Simulation summary

HfGe2 (hafnium germanide) [I41/amd] by r2SCAN => mean atomic volume 17.8 Å³ per atom; vs observed: HfGe2 (Cmcm): volume = 18.03 Å³/atom (diffraction)
Ni-Pt compound Ni7Pt25 [R-3m] by r2SCAN => mean atomic volume 14.5 Å³ per atom
CuNi9O10 [P-1] by r2SCAN+U => mean atomic volume 9.2 Å³ per atom
Sc17RuMo3O36 (scandium ruthenium molybdenum oxide) [P1] by r2SCAN => mean atomic volume 11.3 Å³ per atom
Ag48HgS23 (silver mercury sulfide) [Amm2] by r2SCANh => mean atomic volume 20.8 Å³ per atom
CaSnN2 [P63/mmc] by HSE06 => mean atomic volume 12.9 Å³ per atom
zircon-type AmSiO4 by r2SCAN => mean atomic volume 12.5 Å³ per atom
SrMnGe [P4/nmm] by r2SCAN+rVV10 => mean atomic volume 26.8 Å³ per atom; vs observed: volume = 24.26 Å³/atom (diffraction)
Ca15PbHfO3(SeO3)15 [P1] by PBEsol => mean atomic volume 13.9 Å³ per atom
YInSe3 (yttrium indium selenide) [Cmc21] by r2SCAN+rVV10 => mean atomic volume 29.3 Å³ per atom
Li2LaCoH8 (lithium lanthanum cobalt hydride) [P-3m1] by r2SCAN => mean atomic volume 8.6 Å³ per atom
Sc2ZrC2Bi2 [R-3m] by r2SCAN+D4 => mean atomic volume 19.9 Å³ per atom